DFT-PBE predicts that CrPbO$_{3}$ (space group Pm$\bar{3}$m) (remark: not the ground state) has a density of states within about 0.2 eV of the Fermi energy of 0.592 states/eV per atom, a spin polarisation in the vicinity of the Fermi level of 100 % and a largest local magnetic moment (spin contribution) of 1.940 Bohr magnetons. Experiment gives it an ordered moment of 1.9 μB (for Cr, 4.2 K).
DFT-PBEsol gives Pt4In5Ga3 (space group P-43m) an enthalpy of formation of -0.48 eV atom⁻¹.
DFT-PBEsol predicts that InGa2Al2As5 (space group Cm) (-1% uniaxial strain along [010]) has a CBM effective mass of 0.04 m₀.
PET-OMat-S (machine-learned potential) gives Ti3Si3N8 (space group P-6) a volume per atom of 12.3 A^3/atom.
PET-OMat-S (machine-learned potential) predicts that Ir$_{3}$CoSi$_{4}$ (space group Pm) has a lowest q = 0 optical phonon frequency ν$_{opt}$ (minus sign if imaginary) of 103.8 cm^-1.
HSE06@PBE gives Na$_{3}$F$_{2}$Cl (space group C2/m) a calculated electronic band gap of 6.36 eV.
WC predicts that cubic WNiSr$_{2}$O$_{6}$ (space group Fm$\bar{3}$m) has a largest local magnetic moment (spin contribution) of 1.593 Bohr magnetons. Measurements on WNiSr2O6 (tetragonal B-site ordered double perovskite, I4/m) find an ordered moment of 1.9 μB (for Ni, 1.5 K, neutron powder diffraction).
PW91 gives NiPdPtRu (space group Pmmm) ([001]–[010] shear strain: +1.5%) (remark: doubtful) a Fermi-surface average of v$_{F}$ of 2.845 10⁵ m/s.
PET-MAD-S 1.6 (machine-learned potential) gives Hg$_{3}$CdSTe$_{3}$ (space group Pmm2) a volume per atom of 32.9 A^3/atom.
DFT-r2SCAN predicts that WMoP2As2 (space group Cm, No. 8) has a volume per atom of 15.9 A^3/atom.
DFT-r2SCAN gives vacancy-ordered double perovskite SnRb$_{2}$Br$_{6}$ ((001) in-plane biaxial strain of -1.5%) (remark: doubtful) a reciprocal of the direction-averaged inverse hole effective mass of 1.097 m₀.
SevenNet-0 (machine-learned potential) gives ZrNb$_{2}$O$_{6}$ (space group Immm) a lowest q = 0 optical phonon frequency ν$_{opt}$ (minus sign if imaginary) of 102.4 cm^-1.